Calculated properties

Calculations on a substitutional Ag impurity at the Cu site (Ag_Cu) in delafossite copper gallium oxide (25% Ag doping) with GLLB-SC yield a computed widest gap near the Fermi level of 1.926 eV and a computed gap between filled and empty levels of 1.926 eV. Measurements on undoped CuGaO2 (R-3m) find a band gap of 2.55 eV (powder, optical absorption).

Calculations on the (100) surface of Ni5Ge [C2/m] (7.4 Å film) with r²SCAN+rVV10 yield a net moment of 0.42 μB/atom.

With BEEF-vdW, we obtain for a (100)-oriented surface of CaLaZn [I4mm] (9.0-Å-thick slab) a density of states within about 0.2 eV of the Fermi level of 1.255 states/eV per atom.

With LDA, we obtain for IrPt2Rh3Ru [Cm] a volume of 13.7 Å³/atom.

With rVV10, we obtain for a sheet of PtTe2 (platinum ditelluride) [C2/m] (3 ML) a mean distance to the nearest neighbour of 2.740 Å, a height between the outermost atoms of 14.89 Å and a mean spacing of the layers of 6.007 Å.

With MS-B86bl, we obtain for As substituting for S (next to 1 Mn and 2 Nb) in a sheet of NbMn2S6 (1 in 18) (remark: doubtful) a net spin moment of the cell of 16.49 μB.

With PET-OMat-S+D3(BJ) (machine-learned potential), we obtain for Bi substituting for Se in Ag2CdSnSe4 [I-42m] (1 in 20) a substitution energy of 1.36 eV.

Calculations on a (100)-oriented surface of HfMo2Ta6 [C2/m] (9.8-Å-thick slab) with HSE yield a density of states within about 0.2 eV of the Fermi level of 0.784 states/eV per atom.

With GAM, we obtain for a substitutional P impurity at the Te site (P_Te) (site 2 of 2) in SnTe2Y3 [C2/c] (site fraction 1/12) a density of states within about 0.4 eV of the Fermi level of 0.319 states/eV per atom.

With HSE, we obtain for a (11-20)-oriented surface of Br6LiRb2Rh [P-3m1] (7.3-Å-thick slab) a computed band gap of 3.18 eV.

With HSE, we obtain for AlIn7P2Sb6 [Pm] (remark: doubtful: it includes the strain energy of another functional's geometry) an energy of formation of -0.20 eV/atom.

With r²SCAN, we obtain for the (001) surface of rock-salt ZrN [Fm-3m] (9.1 Å film) a work function of 1.97 eV. As measured, ZrN (Fm-3m) has a work function of 3.9 eV.

Calculations on FePtPdNi5 [Pmmm] with r²SCAN+rVV10 yield a density of states within about 0.4 eV of the Fermi level of 0.878 states/eV per atom, a spin polarisation near the Fermi level of -64.96 % and a largest spin moment on one atom of 3.261 μB.

With GW (G0W0@r²SCAN), we obtain for H4PdRb2 [I4/mmm] a computed band gap of 4.53 eV.

Calculations on neutral antisite Mg on the Zn sublattice (Mg_Zn) (14-fold site) in CuMg5Zn4 [P4/mmm] (calculated in a cell of 40 atoms) with HSE yield a density of states within about 0.4 eV of the Fermi level of 0.238 states/eV per atom.

Calculations on a (010)-oriented surface of Cd2PbSeTe2 [Cm] (11.3-Å-thick slab) with HSE yield a surface energy of 0.20 J/m2.